Simulation summary

tetragonal MnReO₂Cl₄ (#87) by r2SCAN+rVV10 → magnetic moment 0.0 μ_B/atom
tetragonal Ti₄FeGe₃ (#140) by GGA-PBEsol → formation energy per atom -0.7 eV/atom
ilmenite-type CuVO₃ (#148) by GGA-PBE → mass per unit volume 5.28 g/cm^3, E_compound − E_competing phases 44 meV/atom, crystal binding energy relative to isolated atoms 5.36 eV/atom
monoclinic FeTiS₂ (#11) by GGA-PBE → magnetic moment 0.0 μ_B/atom
orthorhombic BaHgSe₂ (#38) by HSE → theoretical direct gap E_g^dir 2.07 eV; vs experiment: BaHgSe2 (Pmc21): band gap 1.56 eV (optical diffuse reflectance spectroscopy)
monoclinic La₂MnGaO₆ (#12) by r²SCAN → mass per unit volume 6.88 g/cm^3, E_compound − E_competing phases 23 meV/atom, crystal binding energy relative to isolated atoms 6.06 eV/atom
RbCdHfTaO6 (P21/m) by HSE → theoretical direct gap E_g^dir 4.34 eV
monoclinic LiPrZnSb₂ (#11) by r2SCAN+rVV10 (remark: 4f levels left out) → theoretical band gap E_g 0.0 eV
rhombohedral Sr₂SeS (#166) by HSE → theoretical direct gap E_g^dir 3.74 eV
cubic LaMgZn₂ (#225) by r²SCAN → formation energy per atom -0.3 eV/atom
tetragonal Li₂PdF₄ (#139) by r²SCAN → highest magnetic moment on any atom 1.24 μB, saturation magnetic polarisation J_s 0.00 T, energy advantage of parallel spin alignment over the best alternative arrangement -347 meV per magnetic atom
rhombohedral TlFeO₂ (#155) by r²SCAN → highest magnetic moment on any atom 3.49 μB, saturation magnetic polarisation J_s 0.00 T, energy advantage of parallel spin alignment over the best alternative arrangement -450.3 meV per magnetic atom
tetragonal HgSe (#87) by r²SCAN → volume per atom 33 Å³/atom; vs experiment: HgSe (F-43m): volume 27.98 Å³/atom (diffraction)
triclinic C₄Cl₄ (#2) by HSE → theoretical direct gap E_g^dir 3.39 eV
Ag3Cr2F12 (P-31m) by r2SCAN+U → formation energy per atom -2.1 eV/atom
tetragonal Cs₄Sn₅ (#79) by r2SCAN+rVV10 → volume per atom 59 Å³/atom
NaMnF3 (P1) by r²SCAN → formation energy per atom -2.9 eV/atom
monoclinic ZnHfO₂F₂ (#13) by HSE → theoretical band gap E_g 5.9 eV
monoclinic CrMn₂As₂ (#12) by r²SCAN → highest magnetic moment on any atom 3.91 μB, saturation magnetic polarisation J_s 0.00 T, abs((N_↑ − N_↓)/(N_↑ + N_↓)) at E_F 0.0 %, energy advantage of parallel spin alignment over the best alternative arrangement -261 meV per magnetic atom
tetragonal Sr₂LuF₇ (#107) by r²SCAN → magnetic moment 0.0 μ_B/atom
Mn6NiZnC2 (Fm-3m) by r²SCAN → mass per unit volume 6.56 g/cm^3, E_compound − E_competing phases 65 meV/atom, crystal binding energy relative to isolated atoms 4.15 eV/atom, total DOS at the Fermi energy 0.50 per eV per atom
cubic CeAl₂ (#227) by r²SCAN → volume per atom 21 Å³/atom; vs experiment: volume 21.74 Å³/atom (diffraction)
monoclinic TaSiI₃Cl₅ (#6) by r2SCAN+rVV10 → volume per atom 32 Å³/atom
rhombohedral RbMn₃AlO₈ (#166) by r2SCAN+rVV10 → theoretical band gap E_g 2.4 eV